Calculated properties

Calculations on In3Ga2P5 (I-4m2) with PBE yield a conduction-band effective mass of 0.06 m0. With WC, we obtain for AlGaN2 (Cm) a volume per atom of 11 A^3/atom. With PBEsol, we obtain for CaC2-type lanthanum dicarbide (001) (6.5 Å thin film) a density of states N(E) averaged over approximately EF ± 0.2 eV of 0.321 states/eV per atom. Calculations on a neutral Ge-on-Zr antisite in ZrGeO4 (I41/a) (24-atom cell, from the pure elements) with PBE (remark: doubtful: it includes the strain energy of another functional's geometry) yield a formation enthalpy of 7.7 eV. Calculations on MoSSe (P-6m2) with GFN1-xTB (tight binding) (remark: doubtful: it relaxed to a cell whose proportions differ from the given one's by over 8%) yield a calculated widest gap in the density of states around EF of 0.522 eV and a calculated E_LUMO − E_HOMO of 0.522 eV. Measurements on MoSSe (P3m1) find an optical gap of 1.78 eV (film, 1 layer, 0 K, photoluminescence of the neutral exciton). Calculations on Pb2SnSe3 (100) (Immm) (10.7 Å thin film) with PBE (remark: doubtful: it includes the strain energy of another functional's geometry) yield a specific surface energy of 0.4 J m-2. With PBE, we obtain for RuCuAl4 (P4/mmm) a calculated E_gap of 0.0 eV. With PBE+D3, we obtain for K4NaAgCl6 (Cmmm) a conduction-band effective mass of 0.51 m0. Calculations on a neutral missing Y atom (V_Y) in CsCl-type YCu (supercell of 32 atoms) with r2SCAN yield an average nearest-neighbor outward relaxation at the defect site of 0.191 Å and a maximum atomic displacement in the host lattice of 0.219 Å. Calculations on Bi incorporated on the Ge sublattice (Bi_Ge) in magnesium germanium nitride (P3m1) (-0.5% biaxial strain in the (0001) plane (indexed on the ordered cell), 1 in 9) with LAK (remark: doubtful) yield a net spin magnetic moment per cell of 0.997 μ_B and a highest spin magnetic moment among all atomic sites of 0.193 μ_B. Calculations on ZrTi2N3 (001) (Immm) (4.6 Å thin film) with LDA yield an E_vac − EF of 3.9 eV. With SevenNet-l3i5 (machine-learned potential), we obtain for Zn2SeTe (R3m) a volume per atom of 27 A^3/atom. Calculations on barium zinc fluoride (110) (Cmc21) (8.0 Å thin film) with PBE0@PBE yield an EA of 0.8 eV. Calculations on VTiCN (11-20) (R3m) (7.4 Å thin film) with PBEsol yield a density of states N(E) averaged over approximately EF ± 0.2 eV of 0.544 states/eV per atom. Calculations on Re2Ni4GaAl (C2/m) with PBEsol yield a cell length a of 7.956 Å, a b of 3.762 Å, a unit-cell edge length c of 7.381 Å, a ρ of 11.94 g/cm^3, an average nearest-neighbor distance of 2.495 Å and a β (conventional cell) of 117.6 deg. With r2SCAN+SOC, we obtain for Ga incorporated on the C sublattice (Ga_C) (site 1 of 3) in C3GeSi6 (Cm) (substitution level 1/9) a density of states N(E) averaged over approximately EF ± 0.4 eV of 0.129 states/eV per atom. Calculations on L12 PdAu3 (Pm-3m) with PET-OMAD-S (machine-learned potential) yield a ΔEf of -0.1 eV/atom. Experiment gives PdAu3 (alloy, Fm-3m) a formation enthalpy of -32 kJ/mol (298 K, direct reaction calorimetry). With LDA, we obtain for a neutral Ga-on-Al antisite (Ga_Al) (next to 2 P and 2 Sb) in Al2Ga2PSb3 (Amm2) (32-atom cell, μi = μi(pure element)) (remark: doubtful: it includes the strain energy of another functional's geometry) a formation enthalpy of 0.3 eV. With TPSS, we obtain for zirconium oxide (100) (P42/nmc) (5.4 Å thin film) an EA of 1.9 eV. In experiments on ZrO2 (phase not stated), the electron affinity is 2.4 eV. Calculations on Ti2NbCN2 (Immm) with PBEsol yield a volume per atom of 10 A^3/atom. Calculations on a neutral missing S atom (V_S) (site 1 of 2) in Cu2In2S3Se (C2) (32-atom cell, μi = μi(pure element)) with r2SCAN+D3(BJ)+SOC (remark: doubtful: it includes the strain energy of another functional's geometry) yield a formation enthalpy of 2.4 eV. Calculations on a neutral Al-on-Ga antisite in Al2InGaO6 (R3) (40-atom cell, from the pure elements) with LAK (remark: doubtful: it includes the strain energy of another functional's geometry) yield a formation enthalpy of -2.8 eV. With PBEsol, we obtain for Ge3Si (10-10) (P63mc) (6.9 Å film with H-terminated surfaces) a nucleus-to-nucleus film thickness excluding hydrogen atoms of 5.672 Å and a d_min (non-H atoms only) of 2.393 Å. With PBE, we obtain for a neutral Bi-on-Ge antisite (Bi_Ge) in a sheet of GeBi2Te4 (+1% equibiaxial in-plane strain on a 28-atom cell, with the pure elements as reservoirs) (remark: doubtful: it includes the strain energy of another functional's geometry) a formation enthalpy of 0.1 eV.